Computed values

1. hexagonal InAl [P-6m2]: r2SCAN meta-GGA density of states within about 0.2 eV of the Fermi energy 0.425 states/eV per atom
2. TaCu [P63/mmc]: vdW-DF2 (remark: doubtful) density of states within about 0.2 eV of the Fermi energy 0.528 states/eV per atom, average Fermi velocity 2.984 10⁵ m/s
3. L10 FeNi [P4/mmm], +1.5% uniaxial strain along [100]: optB88-vdW density of states within about 0.2 eV of the Fermi energy 0.636 states/eV per atom, average Fermi velocity 4.684 10⁵ m/s, spin polarization P close to the Fermi level -47.03 %, highest spin moment of any atom 2.586 Bohr magnetons, energy difference ΔE with respect to the unstrained lattice 1.733 meV/atom, σ (uniaxial, tension positive) 3.016 GPa [measured: unstrained FeNi (alloy, Fm-3m): ordered moment 2.6 μB (for Fe, neutron diffuse scattering)]
4. PtAg3 [Pnnm]: r2SCAN meta-GGA density of states within about 0.2 eV of the Fermi energy 0.331 states/eV per atom